DFT results

PET-OMat-S (machine-learned potential) run on La2Ir3GeSi4 [#115], P = 1.5 GPa finished: volume = 18 Å³/atom
SevenNet-0+D3(BJ) (machine-learned potential) run on C2H9N4O4Bi [#9] finished: volume = 9 Å³/atom
GGA-PBEsol run on CaAl2As2 [#166] finished: volume = 23 Å³/atom
rVV10 run on GeBi2Te4 [R-3m], -1.2% uniaxial strain along [11-20] finished: volume = 34 Å³/atom [expt.: unstrained GeBi2Te4 (R-3m): volume 29.61 Å³/atom (diffraction)]